Computed values

Within revPBE, Tl-2212 (TBCCO-2212) is found to have a magnetization M of 0.00 μB/atom.

Experimentally, ScRh (Pm-3m) has a = 3.206 Å (experimental lattice constant quoted from earlier work). B2 ScRh was studied in B3LYP, where its lattice constant a equals 3.239 angstrom.